Compound  Space group  System  Theory  Remark  Result  measured
AlTi₂O₄  Fd3̄m, cubic  pressure: 12 GPa  GGA-PBEsol  -  volume 9.6 Å³/atom  -
Al₂NiRu  P4/mmm, tetragonal  -  GGA-PBE  -  density of states within about 0.2 eV of the Fermi level 0.356 states/eV per atom; mean Fermi velocity 5.265 10⁵ m/s  -
gahnite (zinc aluminate)  -  -  HSE06@PBE  -  calculated band gap 5.95 eV  -
Hf2ZrTiO8  R3m  at 8 GPa  r2SCAN+D3(BJ)-ATM  -  volume 10.1 Å³/atom  -
tellurium (Te)  Pm3̄m, cubic  +3% [110]/[001] shear strain  PET-OMat-S (machine-learned potential)  -  energy relative to the unstrained cell 0.882 meV/atom; shear stress 0.318 GPa  -
TiZrHfSiO₈  I4̄m2, tetragonal  (110) in-plane biaxial strain of +2%  HSE03  -  calculated band gap 4.93 eV  -
FeNi  Pm3̄m, cubic  -  LDA  -  density of states within about 0.2 eV of the Fermi level 1.664 states/eV per atom; mean Fermi velocity 2.401 10⁵ m/s; spin polarisation near the Fermi level -80.12 %; largest spin moment on one atom 2.586 μB  FeNi (alloy, Fm-3m): ordered moment 2.6 μB (for Fe, neutron diffuse scattering)
PbGe₂SiTe₅  P3m1, trigonal  -  rev-vdW-DF2  doubtful  lattice constant c 17.30 Å  -
TiHf₂Se₆  -  2D form, uniaxial ε = +1% along the shortest lattice translation  GGA-PBEsol  -  electron affinity 5.33 eV  -
2H-tantalum(IV) sulfide  -  -  PET-OMAD-S (machine-learned potential)  doubtful: it includes the strain energy of another functional's geometry  energy of formation -1.13 eV/atom  formation enthalpy -354 kJ/mol (powder, Kubaschewski's thermochemical tables)
Na2Te  P63/mmc  -  r²SCAN  -  elastic constant C33 26.56 GPa; elastic constant C44 12.59 GPa  -
In₄SbAs₃  P4̄3m, cubic  -  GGA-PBEsol  -  bulk modulus 52 GPa  -
ZnMg₃Se₄  C2/m, monoclinic  -  GGA-PBEsol  doubtful  mean electronic relative permittivity 7.912; long-wavelength refractive index (mean over directions) 2.813  -
molybdenum(IV) sulfide (MoS₂)  -  2D form, uniaxial ε = +3% along the shortest lattice translation  HSE  -  ionization energy 6.34 eV  -
Sn₂Cu₃Ni₃  R3m, rhombohedral  pressure: 4.5 GPa  GGA-PBEsol  -  density of states within about 0.2 eV of the Fermi level 0.438 states/eV per atom  -
PdCd  Pm3̄m, cubic  -  LDA  -  density of states within about 0.2 eV of the Fermi level 0.378 states/eV per atom; mean Fermi velocity 8.335 10⁵ m/s; elastic constant C11 156.2 GPa; elastic constant C12 158.1 GPa; elastic constant C44 89.63 GPa  -